## strontium hexaboride [Pm3̄m], -1.6% [110] uniaxial strain
PET-OMAD-S (machine-learned potential) results
average volume per atom: 10.3 Å³ per atom

## Ti₂WZrSi₄ [Pmm2]
r2SCAN results
average volume per atom: 15.8 Å³ per atom

## InNdSr₂ [Fm3̄m]
PBE results
average volume per atom: 37.9 Å³ per atom

## ordered Si₀.₂₅Ge₀.₇₅O₂ [Immm]
rigid-ion Morse (force field) results
average volume per atom: 9.1 Å³ per atom

## Ti₂Si₂N₄SO [Cm]
MACE-MPA-0+D3(BJ) (machine-learned potential) results
average volume per atom: 13.0 Å³ per atom

## Sn₂Ge₂Se₃Te [P4/mmm], P = 2 GPa
r2SCAN results
average volume per atom: 25.2 Å³ per atom

## cinnabar-type mercury selenide
PBE+D3(BJ) results
average volume per atom: 25.8 Å³ per atom
lab value: HgSe (F-43m): volume = 27.98 Å³/atom (diffraction)

## HfWS₄ [P6̄m2], (0001) plane strained biaxially by +1.6%
rev-vdW-DF2 results
average volume per atom: 20.3 Å³ per atom

## Cr₂Ag₆O₈BrCl [P4mm], -3% [100] uniaxial strain
PET-MAD-S 1.6+D3(BJ) (machine-learned potential) results
average volume per atom: 15.8 Å³ per atom

## Y2ScInN4 [Cm]
PBE results
average volume per atom: 13.6 Å³ per atom

## HfTiS4 [P-4m2]
revPBE results
average volume per atom: 19.8 Å³ per atom

## LiAgS [Cmcm], (010) plane strained biaxially by -1%
PET-OMAD-S (machine-learned potential) results
average volume per atom: 17.6 Å³ per atom